Calculated properties

crystal, space group, method, K0 [GPa], measured
Lu2Fe3CoSi4, P4/nmm, DFT-r2SCAN, 140, -
SrCa2CuFe2O7, P4/mmm, r2SCAN+U, 139, -
AgGa4GeSb3, P-43m, r2SCAN+D4, 60, -
La2Co3Ni7, Pmma, DFT-r2SCAN, 135, -
KGd4H3Br8, Pm, DFT-r2SCAN, 17, -
Na3Cu4O8, C2/m, DFT-r2SCAN, 58, -
Na2CaMoO4, Pmn21, DFT-r2SCAN, 73, -
Li2CoN, Immm, DFT-PBEsol, 76, -
calcite-type FeBO3, -, r2SCAN+U+rVV10, 201, bulk modulus = 188 GPa (synchrotron powder XRD in a diamond anvil cell at room temperature)
LiCo3C, Pm-3m, DFT-PBEsol, 205, -
Sc2Ir5AlB2, P4/mbm, DFT-r2SCAN, 249, -
La2ThSi3O11, Pn-3, DFT-r2SCAN, 179, -
V2O3, P21/c, r2SCAN+U, 223, "V2O3 (α-Al2O3 type (trigonal), R-3c): bulk modulus = 167.82 GPa (single crystal, 298 K, isothermal, Hill average, ultrasonic pulse)"
FeMoO4, C2/m, r2SCAN+U, 167, -
Mg3GaN3, C2/m, DFT-r2SCAN, 134, -
MAX-phase Cr2AlC, -, DFT-r2SCAN, 167, bulk modulus = 166 GPa (anvil cell compression)
MoTcO5, C2, r2SCAN+U, 80, -
ZrSi3, Cmcm, DFT-r2SCAN, 125, -
LiLa2V3O6(CO3)2, P-1, DFT-r2SCAN, 86, -
RbCl, Pm-3m, r2SCAN+rVV10, 23, "bulk modulus = 18.2 GPa (CsCl structure, high-pressure phase, equation-of-state fit extrapolated to zero pressure, high-pressure X-ray diffraction)"
Cu6B12O25, P1, r2SCAN+U, 177, -
Ti3NbCo8Al4, Pm-3m, DFT-PBEsol, 201, -
Pd3Au5, P-6m2, DFT-r2SCAN, 166, -
Mn6O6TeF6, R-3, DFT-r2SCAN, 111, -
Ba2Zn11Mn2As2Te6Se6, P2221, r2SCAN+rVV10, 56, -
LiV3Se4, P-43m, DFT-r2SCAN, 51, -
Cr3GeC, Cmcm, DFT-PBEsol, 222, -
Fe2Se3, Cmc21, DFT-r2SCAN, 23, -
As2Se3, R-3m, r2SCAN+D4, 38, "As2Se3 (amorphous): bulk modulus = 14.37 GPa (298 K, adiabatic)"
Fe2RhPdAl4, R-3m, r2SCAN+rVV10, 141, -
Th2BeSi, Amm2, DFT-r2SCAN, 73, -
LiBO2, P41212, DFT-r2SCAN, 166, -